Simulation summary

B2 AuZn [Pm-3m, No. 221] was studied in DFT-PBEsol, where its volume equals 15.3 Å3/atom. As measured, it has a volume of 15.48 Å³/atom (diffraction). anatase TiO2 [I41/amd] (at 2.5 GPa) was studied in Buckingham (force field), where its volume equals 11.2 Å3/atom. As measured, TiO2 (I41/amd) at ambient pressure has a volume of 12.01 Å³/atom (diffraction). indium phosphide was studied in PBE+D3(BJ), where its volume equals 25.7 Å3/atom. Experimentally, InP (F-43m) has a volume of 25.41 Å³/atom (diffraction). YScAlN3 [P3m1, No. 156] was studied in DFT-PBEsol, where its volume equals 11.2 Å3/atom. Within DFT (LDA), Ti2InC MAX phase is found to have a volume of 14.3 Å3/atom. hcp scandium was studied in DFT-PBEsol, where its volume equals 23.6 Å3/atom. Experiment gives it a volume of 24.97 Å³/atom (diffraction). Li2O [Fm-3m] (-3% biaxial strain in the (001) plane) was studied in PBE+D3, where its volume equals 7.5 Å3/atom. In experiments on unstrained Li2O (Fm-3m), the volume is 8.23 Å³/atom (diffraction). B2 ZrRu was studied in MACE-MPA-0 (machine-learned potential), where its volume equals 17.6 Å3/atom. When ZrRu (Pm-3m) is measured, the volume is 17.21 Å³/atom (diffraction). Al3P2Sb [P3m1, No. 156] was studied in PET-OMat-S (machine-learned potential), where its volume equals 23.7 Å3/atom. A15-type V3Ge was studied in SevenNet-0 (machine-learned potential), where its volume equals 13.5 Å3/atom. Experiment gives it a volume of 13.69 Å³/atom (diffraction). Within GFN1-xTB (tight binding), titanium nitride (uniaxial strain ∥ [110]: -2.4%) is found to have a volume of 9.1 Å3/atom. Experimentally, unstrained TiN (Fm-3m) has a volume of 9.49 Å³/atom (diffraction). chalcopyrite copper aluminum ditelluride was studied in DFT-PBEsol, where its volume equals 26.9 Å3/atom.